First-principles data

r2SCAN gives WNbZrN₅ in Cmc2₁ a calculated least direct gap of 1.45 eV.
r²SCAN+U gives Cu4FeTiO6 in P-1 a density of 5.36 g/cm³ and an energy above competing phases of 15 meV/atom.
r2SCAN predicts that SrOs2O6 in P-31m has a bulk modulus of 105 GPa.
r2SCAN gives Cu4MgO3 in Ima2 a net moment of 0.00 μB/atom.
r²SCAN+U gives Mn3WO6 in Pc a volume of 11.1 Å³/atom. Experimentally, Mn3WO6 (R-3) has a volume of 11.96 Å³/atom (diffraction).
r²SCAN+rVV10 predicts that AlMgSb in P3m1 has a volume of 24.5 Å³/atom.
r2SCAN predicts that a (0 0 1)-oriented surface of Sn₄Pd₅Co₂Sc₄ in P4̄2m has a work function of 3.92 eV.
DD-r²SCANH with spin-orbit coupling predicts that UPaLiO₆ in P321 has a calculated band gap of 3.42 eV.
HSE06 gives Ti₂Zr₂Fe₃Li₂Na₃O₁₅ in P321 a net moment of 0.00 μB/atom.
r2SCAN gives TiNbNi2 in R3m a volume of 13.6 Å³/atom.
r2SCAN gives Co₂Mn₂C in P4/mmm a largest atomic moment of 3.96 μB, a magnetisation of 0.89 T, a size of the spin polarisation at Fermi level of 6 % and a lead of parallel spins over the best other order of -28 meV per magnetic atom.
HSE06 gives calcium metavanadate (CaV₂O₆) in C2/m (remark: relaxed again to an a axis 9% longer than its try's) a bulk modulus in HSE06 of 39 GPa, a shear modulus in HSE06 of 27 GPa and a Young's modulus in HSE06 of 66 GPa. As measured, it has a bulk modulus of 49.1 GPa (powder, high-pressure synchrotron X-ray diffraction).
r2SCAN gives W₄YB in Pmmn a volume of 16.5 Å³/atom.
r2SCAN predicts that In₂AuZr₂ in Pmm2 has a density of 9.02 g/cm³, an energy above competing phases of 45 meV/atom, a cohesive energy of 4.42 eV/atom and a states at Fermi level of 0.35 per eV per atom.
r²SCAN+rVV10 predicts that Sn₂GeAs₄ in P6₃/mmc has a net moment of 0.00 μB/atom.
HSE06 gives CrTiO4 in Cc an energy of formation of -2.49 eV/atom.